Simulation summary

rev-vdW-DF2 predicts that NTe [Cmcm] has an electronic DOS in a window of about ±0.2 eV centered on the Fermi energy of 0.246 states/eV per atom and an average Fermi velocity of 7.342 10⁵ m/s.
DFT-PBEsol predicts that Ga<sub>5</sub>P<sub>3</sub>Se<sub>3</sub> [Pmm2] has an E<sub>form</sub> of -0.47 eV per atom.
SCAN+rVV10 gives Sc<sub>2</sub>Se<sub>2</sub>Te [Immm] (-1% (001) biaxial strain) an effective mass of electrons of 0.54 mₑ.
PET-OMAD-S+D3(BJ) (machine-learned potential) predicts that sodium hydrogen selenide (NaHSe) [P4mm] has an average volume per atom of 22.1 Å³ per atom.
When TiPdGe (P-62m) at ambient pressure is measured, the volume is 15.52 Å³/atom (293 K, diffraction). PET-OMat-S (machine-learned potential) predicts that TiPdGe [Pnma] (pressure: 10 GPa) has an average volume per atom of 14.9 Å³ per atom.
DFT-PBEsol gives BaSr<sub>2</sub>Zn<sub>3</sub>O<sub>6</sub> [C2] an effective mass of electrons of 0.36 mₑ.
SevenNet-l3i5 (machine-learned potential) predicts that Co<sub>3</sub>PtCu<sub>3</sub> [R3m] (remark: without LO-TO splitting) has a highest phonon wavenumber at q = 0 (without LO–TO splitting) of 327 cm-1.
AM05 predicts that LaAlF<sub>6</sub> [Fm-3m] (uniaxially strained by +2% along [110]) (remark: doubtful) has a hole effective mass m<sub>h</sub>* harmonically averaged over directions of 5.385 mₑ.
MACE-MPA-0 (machine-learned potential) gives MgCu2-type ScAl<sub>2</sub> an average volume per atom of 18.3 Å³ per atom.
rev-vdW-DF2 predicts that a 2D sheet of GeSb<sub>2</sub>Se<sub>4</sub> (remark: doubtful: the gap is so narrow that the bands may be crossed or inverted) has a calculated E<sub>g</sub> of 0.06 eV.
DD-r2SCANH predicts that C10H4N2S2 [P21/c] has a calculated minimum direct energy gap of 3.719 eV.
When NbC (Fm-3m) is measured, the volume is 11.16 Å³/atom (diffraction). PET-OMat-S (machine-learned potential) gives niobium carbide (NbC) [Immm] an average volume per atom of 11.4 Å³ per atom.
DFT (r2SCAN) predicts that CaCdSn [P63/mmc] has a min. optical phonon freq. at Γ (imag. as negative) of -81.08 cm-1.
hybrid DFT (HSE06) gives AgAuIn<sub>4</sub> [Ama2] (remark: doubtful) an electronic DOS in a window of about ±0.4 eV centered on the Fermi energy of 0.294 states/eV per atom.
DFT-PBEsol predicts that Au7Ag2In2 [C2/m] has an average volume per atom of 18.9 Å³ per atom.
DFT-PBEsol predicts that Cr6Al2O [P-3m1] has an electronic DOS in a window of about ±0.2 eV centered on the Fermi energy of 0.939 states/eV per atom.
AM05+SOC predicts that UPd2Si2 [I4/mmm] has a magnetization M of 0.00 Bohr magnetons per atom.
MS2 predicts that Ba<sub>2</sub>HfGeO<sub>6</sub> [P4/mmm] has a calculated E<sub>g</sub> of 1.83 eV.
DFT-PBEsol predicts that TaPd3Si5 [Imm2] has an E<sub>form</sub> of -0.23 eV per atom.
r2SCAN+rVV10 gives Lu<sub>4</sub>FeMg<sub>3</sub> [P4/mmm] (cell parameters taken from Lu<sub>4</sub>FeZn<sub>3</sub>) an electronic DOS in a window of about ±0.2 eV centered on the Fermi energy of 0.724 states/eV per atom.
HSE03 gives Mg<sub>2</sub>RhAl<sub>3</sub> [R-3m] a calculated E<sub>g</sub> of 0.00 eV.
As measured, unstrained Li3GaN2 (Ia-3) has a density of 3.35 g/cm³ (powder). DFT (r2SCAN) gives lithium gallium nitride (Li<sub>3</sub>GaN<sub>2</sub>) [Ia-3] (-1% (110) biaxial strain) a density of 3.665 g/cm^3, a nearest-neighbor distance averaged over all atoms of 2.007 angstrom, a minimum first-shell coordination distance d<sub>min</sub> of Li of 2.036 angstrom, a largest Li–ligand distance in the first coordination shell of 2.525 angstrom and a lattice strain perpendicular to the (110) planes of 0.409 %.
hybrid DFT (HSE06) predicts that NiAuPd3Al [P-6m2] (remark: doubtful) has an electronic DOS in a window of about ±0.2 eV centered on the Fermi energy of 0.261 states/eV per atom.
BEEF-vdW predicts that In<sub>3</sub>BP<sub>3</sub>As [Amm2] (remark: without LO-TO splitting) has a highest phonon wavenumber at q = 0 (without LO–TO splitting) of 551 cm-1.
MACE-MPA-0 (machine-learned potential) predicts that PbMg2Se2Te [P3m1] has an E<sub>form</sub> of -0.87 eV per atom.
rev-vdW-DF2 gives Sn<sub>5</sub>S<sub>2</sub>Se<sub>4</sub>Te<sub>4</sub> [P3m1] a cell length a of 3.916 angstrom, a lattice parameter c of 31.20 angstrom, a density of 5.946 g/cm^3 and a nearest-neighbor distance averaged over all atoms of 2.804 angstrom.
HSE12s predicts that ScPd<sub>2</sub>Ga<sub>4</sub> [R-3m] (uniaxially strained by +2% along [11-20]) has a calculated E<sub>g</sub> of 0.00 eV.
DFT (LDA) gives MoPtTe4 [P-6m2] a calculated E<sub>g</sub> of 0.00 eV.
PET-OMAD-S+D3(BJ) (machine-learned potential) predicts that Mg2HfZrN4 [P2/m] (+2% biaxial strain in the (001) plane) has a strain energy E<sub>s</sub> of 11.82 meV per atom and a mean in-plane normal stress in the tension-positive convention of 8.463 GPa.
PBE0-1/3 predicts that MgAg<sub>2</sub>SnTe<sub>4</sub> [Ama2] (remark: doubtful: it includes the strain energy of another functional's geometry) has an energy difference ΔE with respect to the I-4 ordered configuration of 9.255 meV per atom.
DFT (r2SCAN) predicts that Sr<sub>4</sub>RhAg<sub>3</sub> [R-3m] has a density of 5.804 g/cm^3, a nearest-neighbor distance averaged over all atoms of 3.200 angstrom, a cell length a of 5.406 angstrom, a lattice parameter c of 26.35 angstrom and a mean Sr-site bond distance (CN = 14) of 3.528 angstrom.
SG4 predicts that La<sub>3</sub>Y<sub>2</sub>LuO<sub>9</sub> [P3m1] (-0.75% (10-10) biaxial strain) (remark: doubtful) has a hole effective mass m<sub>h</sub>* harmonically averaged over directions of 4.169 mₑ.